Computed values

HfSeTe [P3m1], +3% strain along the [1-100] axis, no transverse cell relaxation by PBE+D3(BJ) → mean density of states in a window of roughly ±0.2 eV centred on E$_F$ 0.172 states/eV per atom, average v$_F$ 3.677 10⁵ m/s, strain energy 6.089 meV atom⁻¹, uniaxial normal stress (compression negative) 2.530 GPa
TaVSe$_5$ [I4mm], under an applied pressure of 3 GPa by DFT-LDA → mean density of states in a window of roughly ±0.2 eV centred on E$_F$ 0.606 states/eV per atom
MnCoS [F-43m], under an applied pressure of 6 GPa by DFT-LDA → mean density of states in a window of roughly ±0.2 eV centred on E$_F$ 0.581 states/eV per atom, average v$_F$ 2.632 10⁵ m/s, spin polarization near E$_F$ 97.23 %, highest spin magnetic moment among all atomic sites 3.015 μ_B
Cr3Si-type Nb$_3$Rh by GGA-PBE → mean density of states in a window of roughly ±0.2 eV centred on E$_F$ 0.762 states/eV per atom
VPtS$_4$ [P2/m] by DFT-LDA → mean density of states in a window of roughly ±0.2 eV centred on E$_F$ 0.433 states/eV per atom, spin polarization near E$_F$ 72.47 %, highest spin magnetic moment among all atomic sites 1.044 μ_B
MoTaS$_2$Se$_2$ [P-6m2], +4.5% shear, axes [11-20] and [1-100] by r2SCAN+rVV10 → mean density of states in a window of roughly ±0.2 eV centred on E$_F$ 0.423 states/eV per atom
LaIn$_2$ [Imma] by GGA-PBE → mean density of states in a window of roughly ±0.2 eV centred on E$_F$ 0.763 states/eV per atom
AgNi [P4/mmm], +2.4% strain along the [001] axis, no transverse cell relaxation by GGA-PBEsol → mean density of states in a window of roughly ±0.2 eV centred on E$_F$ 1.473 states/eV per atom, average v$_F$ 2.521 10⁵ m/s, spin polarization near E$_F$ -57.95 %, highest spin magnetic moment among all atomic sites 0.303 μ_B, strain energy 4.261 meV atom⁻¹, uniaxial normal stress (compression negative) 4.228 GPa
Ta3WC2N2 [Cm], -1.2% biaxial strain in the (100) plane by GGA-PBEsol → mean density of states in a window of roughly ±0.2 eV centred on E$_F$ 0.355 states/eV per atom, strain energy 8.018 meV atom⁻¹, mean in-plane stress (negative in compression) -10.42 GPa
Sb2MnFeO6 [R3], +1% uniaxial strain along [0001] by GGA-PBEsol → mean density of states in a window of roughly ±0.2 eV centred on E$_F$ 0.337 states/eV per atom, spin polarization near E$_F$ -100 %, highest spin magnetic moment among all atomic sites 3.633 μ_B, strain energy 0.176 meV atom⁻¹, uniaxial normal stress (compression negative) 0.833 GPa
RbAu$_5$ [P6/mmm], +1.8% shear, axes [1-100] and [11-20] by r2SCAN+D4 → mean density of states in a window of roughly ±0.2 eV centred on E$_F$ 0.211 states/eV per atom
GeSi$_3$C$_3$Sn [P3m1], uniaxial [11-20] strain of +1.6% by DFT-LDA → mean density of states in a window of roughly ±0.2 eV centred on E$_F$ 0.123 states/eV per atom
ordered NiGe$_{0.25}$Si$_{0.75}$ [R3], +2.4% biaxial strain in (0001), no Poisson relaxation by DFT-LDA → mean density of states in a window of roughly ±0.2 eV centred on E$_F$ 0.385 states/eV per atom
InBNSb [P3m1] by SCAN → mean density of states in a window of roughly ±0.2 eV centred on E$_F$ 0.118 states/eV per atom
CoFe$_2$ [Fmmm], -3% biaxial strain in (001), no Poisson relaxation by GGA-PBE (remark: doubtful) → mean density of states in a window of roughly ±0.2 eV centred on E$_F$ 0.687 states/eV per atom
Mn$_7$Co [Im-3m] by DFT-LDA → mean density of states in a window of roughly ±0.2 eV centred on E$_F$ 1.941 states/eV per atom, highest spin magnetic moment among all atomic sites 0.001 μ_B
Ba2CoMoO6 [#225] by vdW-DF-cx (remark: not the ground state) → mean density of states in a window of roughly ±0.2 eV centred on E$_F$ 0.466 states/eV per atom, spin polarization near E$_F$ -99.83 %, highest spin magnetic moment among all atomic sites 2.598 μ_B; vs measured: ordered moment = 2 μB (for Co, 4 K, neutron diffraction)
PdNi [P-6m2], +1.5% biaxial strain in the (10-10) plane by GGA-PBE → mean density of states in a window of roughly ±0.2 eV centred on E$_F$ 2.057 states/eV per atom, average v$_F$ 1.960 10⁵ m/s, spin polarization near E$_F$ -82.78 %, highest spin magnetic moment among all atomic sites 0.892 μ_B, strain energy 4.481 meV atom⁻¹, mean in-plane stress (negative in compression) 3.504 GPa
ReMoS$_2$Te$_2$ [P3m1] by DFT-LDA → mean density of states in a window of roughly ±0.2 eV centred on E$_F$ 0.426 states/eV per atom
Ca3Sr [P63/mmc], on the lattice of Ba3Sr by GGA-PBEsol (remark: doubtful) → mean density of states in a window of roughly ±0.2 eV centred on E$_F$ 1.255 states/eV per atom
orthorhombic NiGe by PBEsol+SOC → mean density of states in a window of roughly ±0.2 eV centred on E$_F$ 0.301 states/eV per atom
Sn [P6$_3$/mmc] by GGA-PBEsol → mean density of states in a window of roughly ±0.2 eV centred on E$_F$ 0.050 states/eV per atom
WPtS$_2$Te$_2$ [P-6m2] by DFT-LDA → mean density of states in a window of roughly ±0.2 eV centred on E$_F$ 0.553 states/eV per atom
Co$_2$C [Pnnm] by LAK → mean density of states in a window of roughly ±0.2 eV centred on E$_F$ 0.878 states/eV per atom
VSnSe4 [P-3m1], -3.6% biaxial strain in the (0001) plane by LDA (VWN) (remark: doubtful: the average over energy may be far from the value at the Fermi level itself, and can even change the other way) → mean density of states in a window of roughly ±0.2 eV centred on E$_F$ 0.412 states/eV per atom
C$_3$Si$_5$ [Amm2] by GGA-PBEsol → mean density of states in a window of roughly ±0.2 eV centred on E$_F$ 0.245 states/eV per atom
Nb$_2$Se$_5$ [I4/mmm] by optB86b-vdW → mean density of states in a window of roughly ±0.2 eV centred on E$_F$ 0.539 states/eV per atom
WTaSi2 [Pmc21] by DFT-LDA → mean density of states in a window of roughly ±0.2 eV centred on E$_F$ 0.616 states/eV per atom
HfSi [Cmmm], with the lattice vectors of TiSi by PW91 → mean density of states in a window of roughly ±0.2 eV centred on E$_F$ 0.333 states/eV per atom, average v$_F$ 6.505 10⁵ m/s
BiFeO$_3$ [P4mm], with the lattice vectors of BiRuO$_3$ by PW91 → mean density of states in a window of roughly ±0.2 eV centred on E$_F$ 0.545 states/eV per atom, spin polarization near E$_F$ -53.48 %, highest spin magnetic moment among all atomic sites 3.241 μ_B; vs measured: BiFeO3 (R3c): ordered moment = 3.9 μB (for Fe, give or take 0.2, including the spin that spreads onto neighbouring oxygen, at 5 K, by inelastic neutron scattering, on a single crystal)
HfZrSe3Te [P3m1], -1.5% biaxial strain in the (0001) plane by r2SCAN+D3(BJ) → mean density of states in a window of roughly ±0.2 eV centred on E$_F$ 0.163 states/eV per atom
InBNP [P3m1] by rev-vdW-DF2 → mean density of states in a window of roughly ±0.2 eV centred on E$_F$ 0.204 states/eV per atom, average v$_F$ 10.13 10⁵ m/s